Task: estimate the PET-OMat-S (machine-learned potential) result for BaMg₂AuZn in I4mm, #107.
Answer: shear modulus (VRH average) 12.97 GPa, E_Hill 34.97 GPa, elastic tensor component C11 46.48 GPa, elastic tensor component C12 34.10 GPa, elastic tensor component C13 32.27 GPa and elastic tensor component C33 54.41 GPa

Q: What does HSE06 give for hexagonal cesium tetrafluoroaluminate in P6̄2m, #189?
A: The lattice parameter a is 9.578 Å and the unit-cell parameter c is 3.728 Å.
In the lab, CsAlF4 (P-62m) shows a = 9.5, c = 3.713 Å (diffraction).

Task: estimate the r²SCAN result for a Cd_Sc center in ScIn₂AlN₄ in Amm2, #38 (1 in 4).
Answer: computed max. energy gap near EF 1.030 eV and computed energy gap between occupied and unoccupied states 0.256 eV

Q: What does GGA-PBEsol give for the (1 0 0) surface of In₂PAs in Pmn2₁, #31 (8.5 Å film)?
A: The E_surf is 0.62 J/m².

Task: estimate the HSE06 result for a B_Al center (site 2 of 4) in InGaAl₄As₆ in Pm, #6 (1 in 16).
Answer: computed max. energy gap near EF 1.793 eV and computed energy gap between occupied and unoccupied states 1.793 eV

Task: estimate the GGA-PBEsol result for the (1 1 0) surface of MgZr₄Cu in P4/mmm, #123 (8.8 Å film).
Answer: DOS within ~0.2 eV of EF 1.273 states/eV per atom

Q: What does AM05 give for Sb substituting for Si (6-fold site) in Sn2GeSi3N8 in C2/m (1 in 6) (remark: doubtful: it includes the strain energy of another functional's geometry)?
A: The substitutional energy is 4.12 eV.

Q: What does r²SCAN+rVV10 give for Fe₂Al₃Si in Fd3̄m, #227?
A: The DOS within ~0.4 eV of EF is 0.533 states/eV per atom.